DFT results

With AM05, we obtain for In3Pd2PtTi3 in P-62m a density of states within about 0.4 eV of the Fermi energy of 0.782 states/eV per atom, a spin polarisation of the electronic states near the Fermi level of 1.72 % and a largest single-site spin moment (m_max) of 0.164 μ_B. With r²SCAN, we obtain for Ga at the Ge position in Ge6Ni7Zr4 in Im-3m (site fraction 1/12) a density of states within about 0.4 eV of the Fermi energy of 0.750 states/eV per atom. Calculations on Co at the Ni position (14-fold site) in dinickel germanide in P63/mmc (site fraction 1/24) with MS-B86bl yield a density of states within about 0.4 eV of the Fermi energy of 0.581 states/eV per atom. With PBEsol+DMFT, we obtain for a (100)-oriented MnSe4SiTl2 surface in I-42m (4.0 Å thick film) (remark: not the ground state) a largest persistent d-electron local moment in the paramagnet of 4.808 μ_B and a maximum short-time (τ = 0) d-shell moment of 4.828 μ_B. With HISS+SOC, we obtain for B2Ba2O6Sr in C2/m a calculated lowest direct band-gap energy E_dir of 6.092 eV. Calculations on Hf at the Ti position (6-fold site) in Ni4Si4Ti3 in C2/m (site fraction 1/9) with HSE06 (remark: doubtful: it includes the strain energy of another functional's geometry) yield a ΔE_sub of -0.4 eV. With HSE06, we obtain for Cu at the W position in ReO3-type tungsten(VI) oxide (Cu doping level: 6.25%) (remark: doubtful) a total spin moment ms of the cell of 5 μ_B. With EV93, we obtain for Ca2Pb3SnSr2Te8 in C2/m a calculated band-gap energy of 1.7 eV. Calculations on W at the Sc position in InPt2ScSr in I-4m2 (site fraction 1/5) with PBEsol yield a ΔE_sub of 3.1 eV. With PBEsol, we obtain for AsCsNa4PRb in C2 a V/N of 31 Å^3/atom. With AM05+U, we obtain for Ag at the Ti position in titanium dioxide-II (Ag doping level: 25%) (remark: doubtful: the moment doesn't fit the electron count, so bands are partly filled on this k-mesh) a calculated largest eigenvalue gap in the neighborhood of the Fermi level of 1.962 eV and a calculated HOMO-LUMO energy gap ΔEHL of 0.000 eV. Measurements on TiO2 (Pbcn) find an optical gap of 3.18 eV (nanostructure, roughly, taken as an indirect gap, at an unstated temperature, by EELS and diffuse reflectance, on a nanocrystalline powder). With HSE06, we obtain for a (100)-oriented AuRbS2 surface in P4/mbm (15.3 Å thick film) a calculated lowest direct band-gap energy E_dir of 2.304 eV. With optB88-vdW, we obtain for Hf at the Zr position in Ir3PtSi4Zr2 in C222 (site fraction 1/6) a density of states within about 0.4 eV of the Fermi energy of 0.384 states/eV per atom. With r²SCAN, we obtain for a (010)-oriented Ru6Si5Ti surface in Cmmm (12.4 Å thick film) (remark: doubtful) a density of states within about 0.2 eV of the Fermi energy of 0.276 states/eV per atom. With SevenNet-l3i5 (machine-learned potential), we obtain for Al3GaN3P in Pm an incompressibility of 141 GPa. Calculations on NiPtSb4 in P2/m with r²SCAN yield a unit cell dimension a of 5.307 Å, a lattice parameter b of 3.973 Å, a c lattice constant of 6.410 Å, a ρ_calc of 9.101 g/cc, an average distance from each atom to its closest neighbor of 2.577 Å and a lattice angle β of the conventional cell of 90.57 degrees. With r²SCAN, we obtain for Cd at the Bi position in cesium nonachlorodibismuthate in P321 (site fraction 1/4) (remark: doubtful) a ΔE_sub of 1.4 eV. Calculations on Sr3CaMgIn3 in R3m with PET-OMat-S (machine-learned potential) yield a vt (polycrystal) of 1.758 km s⁻¹ and a Debye temperature from elastic wave velocities of 181.9 K. With PBEsol, we obtain for the (110) surface of HgSb2 in I41/amd (8.2 Å film) a surface formation energy of 0.3 J/m2. With PBEsol, we obtain for ScTaO4 in Pmn21 a Debye temperature from elastic wave velocities of 306.9 K. With r²SCAN, we obtain for Au6RhZr2 in C2/m a unit cell dimension a of 13.21 Å, a lattice parameter b of 3.829 Å, a c lattice constant of 6.884 Å, a ρ_calc of 15.20 g/cc, an average distance from each atom to its closest neighbor of 2.798 Å and a lattice angle β of the conventional cell of 113.0 degrees. Calculations on a neutral Cs vacancy in BiCsGaH in P3m1 (supercell size: 36 atoms) with HSE06 yield a calculated largest eigenvalue gap in the neighborhood of the Fermi level of 0.274 eV and a calculated HOMO-LUMO energy gap ΔEHL of 0.000 eV. Calculations on a neutral La self-interstitial in Ge5La8Sb in I-4 (28-atom cell, chemical potentials of the pure elements) with PET-OMAD-S (machine-learned potential) yield an E_f of 0.9 eV. With PBEsol, we obtain for AgAuZr2 in I4/mmm a density of states within about 0.2 eV of the Fermi energy of 0.992 states/eV per atom, a mean Fermi velocity ⟨vF⟩ of 5.203 10⁵ m/s, a Voigt–Reuss–Hill shear modulus of 37.16 GPa, a polycrystalline Young's modulus (Hill) of 101.8 GPa, an elastic tensor component C11 of 154.2 GPa and an elastic tensor component C12 of 99.89 GPa.